First-principles data

- VHfTaO6 [P42nm]: DFT (r2SCAN) average volume per atom 11.6 Å3/atom
- TaCo6Ge5 [Cmmm]: PET-OMat-S (machine-learned potential) (remark: without LO-TO splitting) ω_max(Γ) 218 cm⁻¹
- Ca6Mg2CN [P4/mmm], at 0.5 GPa: optPBE-vdW average volume per atom 26.0 Å3/atom
- La2Ni3ZnSb4 [P-4m2], -0.5% uniaxial strain along [110]: AM05 (remark: doubtful: the average over energy may be far from the value at the Fermi level itself, and can even change the other way) electronic density of states near the Fermi level (within about 0.2 eV) 0.400 states/eV per atom
- InNi₄ [Imma]: DFT (r2SCAN) net magnetic moment μ 0.31 μB per atom
- Pd₄NiIr [Amm2], +1.5% (001) biaxial strain: DFT (PBEsol) net magnetic moment μ 0.32 μB per atom
- Al₂Ru₂TaGe [I4/mmm]: PET-OMat-S (machine-learned potential) formation energy -0.43 eV/atom
- Au₂N₂C₂SO [Pm]: DSH theoretical band gap 3.56 eV
- OsKRbO₂F₄ [Cm], external pressure of 16 GPa: hybrid DFT (HSE06) theoretical smallest direct gap 3.164 eV
- ZrP2O6H2 [P-3m1], -1.6% biaxial strain in the (0001) plane: HLE17 (remark: doubtful) electron effective mass m* 1.67 m₀
- ZnSnBeSe₃ [P3m1]: WC theoretical smallest direct gap 1.299 eV
- GeIn₄STe₆ [P-3m1]: rev-vdW-DF2 electronic density of states near the Fermi level (within about 0.4 eV) 0.399 states/eV per atom
- SnCu₂O₄ [C2/m]: PBEsol+SOC electronic density of states near the Fermi level (within about 0.2 eV) 0.400 states/eV per atom, largest atomic spin magnetic moment 0.578 Bohr magnetons, maximum absolute local orbital moment 0.075 Bohr magnetons
- ScY2AlGaN5 [Cm]: BLYP reciprocal of the direction-averaged inverse hole effective mass 1.956 m₀
- Sn₃GaPd₂Sc₃ [P-6], at the lattice parameters of Sc₃Pd₂Al₃Ga: hybrid DFT (HSE06) electronic density of states near the Fermi level (within about 0.2 eV) 0.217 states/eV per atom
- A15 V3Au [Pm-3n]: DFT (PBEsol) electronic density of states near the Fermi level (within about 0.2 eV) 1.756 states/eV per atom
- C₂₄H₁₂Cl₄N₄O₂S₈ [P-1]: DFT-LDA average volume per atom 11.7 Å3/atom [expt.: volume 13.26 Å³/atom (293 K, diffraction)]
- C16H11N3 [P-1], at 1 GPa: HSE06+D3 theoretical smallest direct gap 2.523 eV, reciprocal of the direction-averaged inverse hole effective mass 1.989 m₀
- Ga₃Fe₇ [C2/m]: PBEsol+DMFT largest long-lived d-shell local moment in the paramagnetic state 1.886 Bohr magnetons, max. d-shell μ_inst 2.380 Bohr magnetons
- Pb3Si13 [R3m], at 6 GPa: DFT (r2SCAN) volumetric change -6.854 %
- CuFe₃O [Pm-3m]: DFT (r2SCAN) average volume per atom 11.1 Å3/atom
- Al₂Cu₁₂MgLi [Imm2]: PET-OMat-S (machine-learned potential) average volume per atom 12.5 Å3/atom
- vanadium(II) oxide [I-4m2]: rSCAN net magnetic moment μ 0.00 μB per atom
- C₄H₅N₃O₅ [P-1]: SOGGA (remark: doubtful) electron effective mass m* 5.28 m₀
- CuGeBiSe [R3m]: DFT (PBEsol) formation energy 0.00 eV/atom
- Ag₂MgTeSe₄ [Imma], -0.5% (010) biaxial strain: DFT (r2SCAN) lattice parameter a 7.880 Å, lattice parameter b 8.068 Å, lattice constant c 11.21 Å, density 6.368 g/cc, average nearest-neighbour interatomic distance 2.776 Å, minimum distance from Se to its nearest neighbors 2.746 Å
- Fe₃HoB₂ [P6/mmm]: DFT (r2SCAN) spin polarisation in the vicinity of the Fermi level -76.38 %, largest atomic spin magnetic moment 3.470 Bohr magnetons
- KHF2 [P63/mmc], on the lattice of TlHF2: DFT (r2SCAN) bulk modulus K 11 GPa [expt.: unstrained KHF2 (I4/mcm): bulk modulus 25.1 GPa (powder)]
- vanadium(II) selenide [Pnma]: DFT (PBEsol) formation energy -0.65 eV/atom
- AlNiCoTi [F-43m]: DFT (PBEsol) lattice parameter a 5.798 Å, density 6.560 g/cc, average nearest-neighbour interatomic distance 2.510 Å
- ordered Hg₀.₂₅Cd₀.₇₅Te [R3m]: Stillinger-Weber (force field) average volume per atom 33.9 Å3/atom
- SnWTi₂ [Cmcm]: DFT (r2SCAN) average volume per atom 17.2 Å3/atom